{"formula": "rhombohedral silver bifluoride", "sg": "R-3m, rhombohedral", "case": "(11-20) face, 9.3-Å-thick slab", "xc": "PET-MAD-S 1.6 (machine-learned potential)", "surface energy σ [J m⁻²]": 0.28}
{"formula": "monoclinic Tl2PbSnTe4", "sg": "C2/m, monoclinic", "case": "(100) face, 14.8-Å-thick slab", "xc": "PBEsol", "mean distance to the closest neighbouring atom [Å]": 3.025, "vertical distance between the film's topmost and bottommost nuclei [Å]": 13.97, "shortest interatomic distance [Å]": 2.944}
{"formula": "C", "sg": "Fd-3m", "case": "(110) surface, 3.8 Å film, hydrogen-capped", "xc": "r2SCAN", "calculated minimum direct band gap [eV]": 3.208, "lab value": "bulk C (diamond, Fd-3m): smallest direct gap = 7.3 eV (298 K)"}
{"formula": "tetragonal Ca3BN3", "sg": "P4/mmm, tetragonal", "case": "(110) face, 10.1-Å-thick slab", "xc": "revPBE", "electron affinity (EA) [eV]": 1.20}
{"formula": "wurtzite ZnO", "sg": "P63mc", "case": "(10-10) surface, 8.5 Å film", "xc": "PBE0@PBE", "electron affinity (EA) [eV]": 4.40, "lab value": "electron affinity = 4.6 eV ((10-10) face)"}
{"formula": "monoclinic W2MoS5Se", "sg": "Cm, monoclinic", "xc": "LDA", "remark": "doubtful: it includes the strain energy of another functional's geometry", "heat of formation [eV atom⁻¹]": -0.99}
{"formula": "pyrite-type PtSb2", "sg": "Pa-3", "case": "Ir substituting for Pt, 1 in 8", "xc": "PBE", "D(E) averaged from about 0.4 eV below to about 0.4 eV above E_F [states/eV per atom]": 0.244}
{"formula": "half-Heusler ScNiSb", "case": "neutral antimony vacancy defect (VSb), pure-element reservoirs, 48-atom supercell", "xc": "LDA", "remark": "doubtful: it includes the strain energy of another functional's geometry", "formation enthalpy [eV]": 5.43}